Relaxed structures from a DFT study of interstitial Zn in MgF2 (P42/mnm)

They can include metastable forms and reference structures, such as a clean host or a free molecule. Learned potentials proposed many of the starting structures, and made any amorphous part.

A periodic cell (F52Mg26Zn, charge +1, atomic moments summing to 0.6 μB), relaxed in r2SCAN:
79
Lattice="9.2388 0 -3.0447 0 4.6194 -9.1341 4.6194 9.2388 0" pbc="T T T"
F 8.542 5.406 -10.659
Zn 6.698 6.103 -10.66
F 10.12 8.313 -10.664
Mg 7.015 8.725 -10.669
F 8.367 10.126 -10.67
Mg 11.604 11.619 -10.654
F 10.181 13.034 -10.663
F 6.144 10.384 -9.288
F 1.444 5.949 -9.162
F 10.697 10.677 -9.175
F 7.791 12.395 -9.151
Mg 4.521 4.543 -9.072
Mg 9.34 4.545 -9.124
F 10.671 5.981 -9.114
F 3.095 7.855 -9.12
Mg 4.437 9.25 -9.092
Mg 9.422 9.259 -9.067
F 12.453 12.514 -9.121
F 7.836 8.08 -9.025
F 5.93 5.83 -8.829
F 8.395 5.575 -7.654
F 5.547 12.791 -7.669
F 5.435 3.586 -7.592
F 3.635 5.467 -7.579
Mg 2.274 6.878 -7.608
Mg 6.942 6.942 -7.604
F 5.458 8.296 -7.65
F 10.179 8.31 -7.571
F 3.74 10.216 -7.582
F 8.431 10.193 -7.616
F 12.974 10.165 -7.639
Mg 6.962 11.458 -7.598
Mg 11.566 11.563 -7.61
F 3.176 3.199 -6.074
F 7.815 3.275 -6.107
Mg 4.614 4.58 -6.095
Mg 9.247 4.636 -6.13
F 6.049 5.957 -6.075
F 10.699 5.974 -6.11
F 3.167 7.866 -6.118
F 7.796 7.863 -6.097
Mg 4.621 9.189 -6.084
Mg 9.245 9.238 -6.08
F 6.038 10.551 -6.116
F 10.688 10.604 -6.11
F 8.383 0.962 -4.559
Mg 2.273 2.247 -4.584
Mg 6.938 2.342 -4.596
F 0.892 3.639 -4.558
F 10.176 3.681 -4.637
F 3.736 5.582 -4.604
F 8.434 5.597 -4.587
Mg 2.32 6.931 -4.574
Mg 6.935 6.874 -4.594
Mg 11.523 6.977 -4.59
F 10.04 8.218 -4.592
F 8.259 10.094 -4.603
F 5.469 3.692 -4.536
F 5.484 8.229 -4.542
F 5.938 1.213 -3.365
F 7.842 3.464 -3.177
F 1.415 1.318 -3.051
F 3.141 3.191 -3.084
Mg 4.431 4.626 -3.09
Mg 9.424 4.638 -3.14
F 7.785 7.788 -3.052
F 3.188 7.874 -3.052
F 12.437 7.899 -3.071
Mg 9.136 9.175 -3.108
Mg 4.579 9.25 -3.064
F 10.709 6.049 -3.014
F 6.139 5.768 -2.91
F 5.48 8.265 -1.569
F 3.713 0.863 -1.524
Mg 2.303 2.261 -1.547
F 5.188 3.714 -1.522
F 3.677 5.613 -1.521
Mg 6.906 7.003 -1.536
Mg 4.68 9.192 -0.044
